With PBEsol, we obtain for V3CAs (Cmcm) (compare: mixture) a volume calculated with the PBEsol functional of 11.73 Å³/atom and a formation energy calculated with the PBEsol functional of -0.596 eV per atom. As measured, V3CAs (Cmcm) has a volume of 12.21 Å³/atom (diffraction).